DFT results

formula; space group; system; functional; remark; result; expt.
BaIn2Pt2; I4/mmm, #139; at 3 gigapascals; GGA-PBEsol; -; mean density of states in a window of roughly ±0.2 eV centred on E_F 0.566 states/eV per atom; -
CaLaPdGa; F-43m; -; PET-OMat-S (machine-learned potential); -; "shear modulus (VRH average) 12.76 GPa; VRH Young's modulus 35.41 GPa; C11 59.96 GPa; C12 48.56 GPa; C44 21.71 GPa; Poisson's ratio (Hill) 0.387"; -
Al4RuSc5; P4/mmm, #123; -; GGA-PBEsol; -; mean atomic volume 18 Å3/atom; -
ordered Sc0.6In0.2Ga0.2N; Imm2, #44; -; PET-OMAD-S (machine-learned potential); -; mean atomic volume 11 Å3/atom; -
Ga3MoSc2; R-3m, #166; -; GGA-PBEsol; -; θ_D^el 415.4 K; -
CuPd; R-3m, #166; -; HSE; -; mean atomic volume 14 Å3/atom; CuPd (Pm-3m): volume = 13.34 Å³/atom (diffraction)
AlBiF6; R-3, #148; -; r²SCAN; -; "theoretical density 5.249 g cm⁻³; average nearest-neighbor distance ⟨d_NN⟩ 1.868 Å; a 5.198 Å; cell length c 14.19 Å; mean distance d_avg of the 6 nearest atoms from the Al site 1.809 Å"; -
ordered Cs1.5K0.5PtH2; P-4m2, #115; -; MGGAC; -; calculated electronic band gap 2.0 eV; -
Ge2InO7Y; C2, #5; (001)-plane biaxial strain: -2%; r²SCAN; -; "longest center-to-vertex distance in the O coordination polyhedron 1.757 Å; relative change in the (001) interplanar spacing 2.241 %"; -
A15 AuTa3; Pm-3n, #223; -; PET-OMAD-S (machine-learned potential); -; "isotropic aggregate V_P 4.013 km s⁻¹; S-wave velocity of the polycrystalline material 1.957 km s⁻¹; θ_D^el 253.0 K"; -
CrB-type niobium monoboride; Cmcm, #63; -; GGA-PBEsol; without LO-TO splitting; highest-frequency Γ mode without LO–TO splitting 617 cm-1; -
AlTi3Zn2; P2/m, #10; -; r²SCAN; -; mean atomic volume 15 Å3/atom; -